First-principles data

Q: What does r²SCAN+U give for Mg4V2O9 [No. 165]?
A: The lattice thermal conductivity along the a axis at room temperature from the Boltzmann transport equation with r2SCAN+U is 5.15 W/(m·K), the lattice thermal conductivity along the b axis at room temperature (BTE, r2SCAN+U) is 5.15 W/(m·K), the c-axis lattice thermal conductivity at room temperature from the Boltzmann transport equation with r2SCAN+U is 5.64 W/(m·K), the largest principal value of the r2SCAN+U BTE lattice thermal conductivity tensor at room temperature is 5.64 W/(m·K), the Λ50 (r2SCAN+U phonon BTE, 300 K) is 31.3 nm and the r2SCAN+U BTE mean phonon thermal conductivity at room temperature neglecting phonon-isotope scattering is 5.37 W/(m·K).

Q: What does r²SCAN+rVV10 give for Ga3PSe3 [No. 160]?
A: The atomic volume is 22.9 Å^3/atom.

Task: estimate the DFT-HSE06 result for LaAgO2 [No. 166].
Answer: heat of formation -2.27 eV atom⁻¹

Task: estimate the DFT-HSE06 result for chalcopyrite AgAlTe2.
Answer: calculated Eg^dir 2.09 eV, density ρ 5.26 g/cm³ and decomposition energy (negative if stable) -68 meV per atom
When it is measured, the band gap is 2.3 eV.

Q: What does r²SCAN, without spin-orbit coupling, at 300 K give for Cd2Si2AsP3 [No. 5]?
A: The electron effective mass for density of states calculations is 0.38 mₑ and the hole DOS mass is 0.41 mₑ.

Q: What does PBEsol+DMFT at 600 K with no U on the anions, paramagnetic, at long wavelengths give for MnAs2O6 [P-31m]?
A: The zero-frequency electronic refractive index n(0) within DMFT is 2.02.

Q: What does DFT-r2SCAN give for the (211) surface of PbSe2 [Fd-3m]?
A: The surface energy per unit area is 0.06 J/m2.

Task: estimate the the Boltzmann equation for a metal (on r²SCAN's electron-phonon coupling, with PBEsol's spin-orbit correction) result for BiSc4Te3 [R3m] (spin-orbit: if heavy).
Answer: r2SCAN electron-phonon resistivity at room temperature, SOC-corrected where applicable 58.47 micro-ohm cm, minimum eigenvalue of the electron-phonon resistivity tensor ρe-ph at room temperature 54.21 micro-ohm cm, ratio of the largest to the smallest principal resistivity 1.28, electronic mean free path ℓ at room temperature from r²SCAN, with any spin–orbit coupling correction included 4.8 nm, electron Drude lifetime τD at room temperature from r2SCAN, with spin–orbit correction if any 11.4 fs and r2SCAN resistivity of a square wire of width 8 nm at room temperature, including any spin-orbit correction 79.1 micro-ohm cm

Q: What does Boltzmann equation in r²SCAN+U give for TiV3O8 [No. 1]?
A: The off-diagonal share of the phonon thermal conductivity at room temperature in an r2SCAN+U BTE calculation is 9.56 % and the mean relative phonon linewidth at room temperature (r2SCAN+U) is 1.8 %.

Task: estimate the r²SCAN+rVV10 result for the (10-14) surface of BaCu4As2 [R-3m].
Answer: E_vac − EF 3.57 eV

Task: estimate the DFT-r2SCAN result for PdAu3 [No. 139].
Answer: density ρ 17.21 g/cm³, decomposition energy (negative if stable) -1 meV per atom, cohesive energy Ec 3.68 eV atom⁻¹ and electronic density of states at the Fermi level N(EF) 0.30 per eV per atom

Task: estimate the DD-r²SCANH with spin-orbit coupling result for Li2TeCl6 [No. 162].
Answer: calculated band gap 4.03 eV

Q: What does DFT-r2SCAN give for Tl5As [No. 12]?
A: The net magnetic moment μ is 0.00 Bohr magnetons per atom.

Q: What does DFT-r2SCAN give for the (02-23) surface of Ti2Mn4Al3 [No. 164]?
A: The surface energy per unit area is 1.73 J/m2.

Q: What does DFT-r2SCAN give for Nb3B2 [P4/mbm]?
A: The lowest principal value of ρe-ph at room temperature from r2SCAN with any correction for spin-orbit interaction is 6.50 micro-ohm cm.

Task: estimate the r²SCAN+rVV10 result for the (101) surface of Y2Ga [Pnma].
Answer: surface energy per unit area 1.35 J/m2